Computed values

compound, space group, case, method, result, measured
Ti₂SnP, "P6₃/mmc, no. 194", -, DFT-PBEsol, volume per atom 17.6 Å^3/atom, -
Ni₂Ge, "P6₃/mmc, no. 194", -, MS2, DOS within ~0.2 eV of EF 0.605 states/eV per atom, -
TaMoCN, P3m1, -0.5% biaxial strain in the (0001) plane, DFT-r2SCAN, a 2.921 Å; c-axis length 23.04 Å; density 11.82 g/cm³; average nearest-neighbor distance ⟨dNN⟩ 2.195 Å; distance from nitrogen to the closest atom in its first coordination shell 2.167 Å; maximum first-shell N–neighbour separation r_max 2.253 Å, -
A15 V₃Au, "Pm3̄n, no. 223", +1% uniaxial deformation along [110], DFT-PBEsol, volume per atom 13.9 Å^3/atom, unstrained V3Au (Pm-3m): volume = 15.57 Å³/atom (diffraction)